Computed values

Within r2SCAN meta-GGA, alpha-Mg2V2O7 in P21/c (-3% uniaxial strain along [010]) is found to have a volume of 11.5 Å³/atom. Experimentally, unstrained Mg2V2O7 (P21/c) has a volume of 11.74 Å³/atom (diffraction).

Within optB86b-vdW, orthorhombic Al₂Cu₁₂LiMg in Imm2 is found to have a density of states within about 0.4 eV of the Fermi level of 0.267 states/eV per atom.

Within MACE-MPA-0 (machine-learned potential), orthorhombic LiO₄ScZn₂ in Aem2 is found to have a shear modulus (Hill average) of 39.97 GPa, a Young's modulus (Hill average) of 106.2 GPa, a highest zone-centre vibration of the computed cell of 623.9 cm⁻¹, an energy relative to the I-42m order of 4.803 meV/atom, a Poisson's ratio (Hill average) of 0.328 and a longitudinal speed of sound in a polycrystal of 6.168 km/s.

Within PBEsol0, Ca2Al3GaTe8 in C2 is found to have a calculated band gap of 3.43 eV.

tetragonal MnNSSc in P4/mmm was studied in DFT-LDA, where its formation energy equals -1.07 eV/atom.

Within PBEsol+D3, C4H10N2O2 in Pnma (+1.6% biaxial strain in the (100) plane) is found to have a hole mass (harmonic mean over directions) of 3.247 m_e.

tetragonal BaO₆SrTaZr in P4/nmm was studied in GAM, where its density of states within about 0.4 eV of the Fermi level equals 0.207 states/eV per atom.

trigonal Pb₄Se₇TeZn₄ in P3m1 was studied in BLYP, where its formation energy equals -0.62 eV/atom.

triclinic O₂Si in P1 was studied in DFT (PBEsol) (remark: doubtful: it relaxed to a cell whose proportions differ from the given one's by over 8%), where its mean electron effective mass equals 0.59 m_e. Experiment gives O2Si (amorphous) an electron mass of 0.5 m_e (film, tunnelling effective mass, thermally grown thin oxide, Fowler-Nordheim tunnelling).

monoclinic Cs₄HfO₄ in C2/m was studied in r2SCAN meta-GGA (remark: doubtful), where its hole mass (harmonic mean over directions) equals 4.801 m_e.

tetragonal AlInMn₂ in P4/mmm was studied in r2SCAN meta-GGA (remark: doubtful: the cells may differ in a second way, such as a distortion that only some of them made, so their differences needn't come from the stated change), where its formation energy equals -0.12 eV/atom.

Within DFT-LDA, trigonal Ga₂MnNi₃ in P-3m1 (120° spin-spiral state) is found to have a net magnetic moment of 0.00 μB/atom.

trigonal Be₂CdMgTe₄ in P3m1 was studied in TASK, where its hole mass (harmonic mean over directions) equals 0.409 m_e.

monoclinic Sc₂SiTe₅Y₃ in C2/m (under biaxial strain of -1.6% in the (010) plane) was studied in N12, where its calculated band gap equals 0.00 eV.

Within DFT (PBEsol), tetragonal Se₂Sr₂Te in I4/mmm (remark: without LO-TO splitting) is found to have a highest zone-center phonon frequency of 172 cm-1.

Within DFT (PBEsol), a sheet of Pb2SeTe (on the lattice of Sn2SeTe) (remark: doubtful) is found to have an ionization energy of 4.24 eV.

monoclinic Al₄N₃P in Cm was studied in MACE-MPA-0 (machine-learned potential), where its shear modulus (Hill average) equals 70.79 GPa, its Young's modulus (Hill average) equals 183.1 GPa, its Poisson's ratio (Hill average) equals 0.293, its Vickers hardness (empirical estimate) equals 10.69 GPa, its longitudinal speed of sound in a polycrystal equals 9.107 km/s and its transverse speed of sound in a polycrystal equals 4.928 km/s.

Within DFT (PBEsol), NiGeO3 in R32 is found to have a shear modulus (Hill average) of 100.0 GPa, a Young's modulus (Hill average) of 260.1 GPa, an elastic constant C11 of 361.6 GPa, an elastic constant C12 of 161.8 GPa, an elastic constant C13 of 141.6 GPa and an elastic constant C33 of 343.6 GPa.

Within PBEsol+DMFT, BaRhO6Br in P312 is found to have a largest lasting moment of a d shell in the paramagnet of 0.045 μB and a largest instantaneous moment of a d shell of 1.178 μB.

trigonal C₆NbSi₄W in P3m1 was studied in r2SCAN meta-GGA, where its volume equals 11.4 Å³/atom.

Within EAM (force field), trigonal NiTi in P31m (uniaxial strain ∥ [0001]: -1%) (remark: doubtful) is found to have an energy relative to the unstrained cell of 1.031 meV/atom and a uniaxial stress, positive in tension of -2.357 GPa.

Within DFT-LDA, monoclinic C₆H₆Se₄ in P2₁ is found to have a mean electron effective mass of 1.97 m_e.

Fe2CoNiB4 in Cm was studied in PBEsol+DMFT, where its largest lasting moment of a d shell in the paramagnet equals 0.682 μB, its largest instantaneous moment of a d shell equals 1.804 μB and its mass enhancement of the quasiparticles equals 2.236.

Sn3Ge3Se2Te4 in Cm was studied in DFT-LDA, where its calculated band gap equals 0.31 eV.